At the PET-MAD-S 1.6+D3(BJ) (machine-learned potential) level, barium monosulfide (BaS) (P6_3/mmc) (hexagonal wurtzite as starting point) shows an energy of formation of -2.39 eV/atom. In experiments on BaS (Fm-3m), the formation enthalpy is -2.384 eV/atom (298 K, tabulated standard enthalpy).
According to vdW-DF-cx, HfWO5 (I4mm) has an energy of formation of -2.67 eV/atom.
According to WC, KPbCl3 (Pm-3m) (remark: doubtful: it includes the strain energy of another functional's geometry) has an energy of formation of -1.43 eV/atom.
According to DFT-PBE, Ti8C5 (R-3m) has an energy of formation of -0.79 eV/atom.
According to DFT-PBEsol, HfCrN2 (P-6) (remark: not the ground state; doubtful) has an energy of formation of -1.09 eV/atom.
At the DFT-PBE level, Sn2ZnO3 (Immm) shows an energy of formation of -1.07 eV/atom.
According to PET-OMat-S (machine-learned potential), AgIn2N (P4/mmm) has an energy of formation of 0.68 eV/atom.
At the PET-MAD-S 1.6 (machine-learned potential) level, InB7N8 (Amm2) (remark: doubtful: it includes the strain energy of another functional's geometry) shows an energy of formation of -0.86 eV/atom.